Calculated properties

r2SCAN gives CuLa<sub>2</sub>O<sub>12</sub>Se<sub>4</sub> [P2<sub>1</sub>/c, #14] a V/N of 15.8 Å3/atom.
r2SCAN gives Sc5N4 [C2/m] a V/N of 12.8 Å3/atom.
r2SCAN gives lithium tantalum niobium oxide (Li<sub>60</sub>Ta<sub>11</sub>NbO<sub>60</sub>) [C2/m, #12] a V/N of 9.7 Å3/atom.
HSE06 gives ZnPo (zinc polonide) [F-43m, #216] a V/N of 32.1 Å3/atom. Experiment gives it a volume of 31.39 Å³/atom (diffraction).
r²SCAN+rVV10 gives cobalt indium gallium antimonide (CoIn<sub>8</sub>Ga<sub>7</sub>Sb<sub>16</sub>) [I-42m, #121] a V/N of 31.2 Å3/atom.
r2SCAN predicts that nickel platinum silicide (NiPt<sub>3</sub>Si<sub>4</sub>) [P2<sub>1</sub>/m, #11] has a V/N of 14.3 Å3/atom.
r2SCAN predicts that Ag<sub>2</sub>GeHgS<sub>2</sub>Te<sub>2</sub> [C2, #5] has a V/N of 27.5 Å3/atom.
r²SCAN+rVV10 predicts that Y<sub>2</sub>Pd<sub>6</sub>Sn intermetallic [P-3m1, #164] has a V/N of 18.5 Å3/atom.
r²SCAN+rVV10 predicts that strontium tungsten nitride (SrWN<sub>3</sub>) [P1, #1] has a V/N of 14.2 Å3/atom.
r2SCAN gives sodium platinum boride (Na<sub>2</sub>Pt<sub>3</sub>B) [P4<sub>3</sub>32, #212] (without spin polarization) a V/N of 14.4 Å3/atom.
r²SCAN+rVV10 predicts that In24MoAs7Te24 [Cm] has a V/N of 33.0 Å3/atom.
r²SCAN+rVV10 gives thallium zinc telluride (Tl<sub>2</sub>ZnTe<sub>2</sub>) [C2/c, #15] a V/N of 32.2 Å3/atom.
r²SCAN+U gives Ni<sub>15</sub>O<sub>32</sub>Si<sub>8</sub>Zn [C2/m, #12] a V/N of 9.4 Å3/atom.
r2SCAN predicts that Zr5Sb4 [P63/mcm] has a V/N of 22.3 Å3/atom.
r2SCAN predicts that Pd2MnSn [Fm-3m] has a V/N of 16.4 Å3/atom. In the lab, it shows a volume of 16.25 Å³/atom (diffraction).
HSE06+D3 predicts that AlSb (aluminum antimonide) [F-43m, #216] has a V/N of 28.2 Å3/atom. As measured, it has a volume of 28.86 Å³/atom (diffraction).